Computed values

When CaPd2P2 [I4/mmm] is calculated with r²SCAN, the atomic volume is 17 A^3/atom.
When Ti$_2$Ta$_2$Ru$_5$Al [Amm2, orthorhombic] (-1% strain applied along the [001] axis) is calculated with GGA-PBEsol, the atomic volume is 14 A^3/atom.
When Si3Ge5 [P-43m] is calculated with GFN1-xTB (tight binding), the atomic volume is 23 A^3/atom.
We ran DFT-LDA on Au3Sn [P-6m2] (at 2.5 GPa) and found that its atomic volume is 18 A^3/atom.
When WO$_3$ [Cmcm, orthorhombic] (+3.6% strain applied along the [001] axis) is calculated with GGA-PBE, the atomic volume is 15 A^3/atom. Experimentally, unstrained WO3 (P21/c) has a volume of 13.24 Å³/atom (diffraction).
When SiGe [Pmm2, orthorhombic] (under biaxial strain of +0.8% in the (001) plane) is calculated with PET-OMat-S (machine-learned potential), the atomic volume is 22 A^3/atom.
We ran GGA-PBE on Al2PSb [R3m] and found that its atomic volume is 25 A^3/atom.
When Mg3ZnS4 [R-3m] (at 6 GPa) is calculated with GGA-PBE, the atomic volume is 17 A^3/atom.
When HgZn3S3Te [Cm] (-0.75% uniaxial strain along [001]) is calculated with Stillinger-Weber (force field), the atomic volume is 23 A^3/atom.
We ran DFT-LDA on CdSnF$_4$ [R-3m, rhombohedral] and found that its atomic volume is 14 A^3/atom.
We ran PBEsol+D3(BJ) on Si2GeO6 [C222] (at 2.5 GPa) and found that its atomic volume is 14 A^3/atom.
We ran SevenNet-l3i5 (machine-learned potential) on NaHZnP$_2$O$_7$ [P-1, triclinic] (+3% strain applied along the [100] axis) and found that its atomic volume is 11 A^3/atom. In the lab, unstrained NaHZnP2O7 (P-1) shows a volume of 10.75 Å³/atom (diffraction).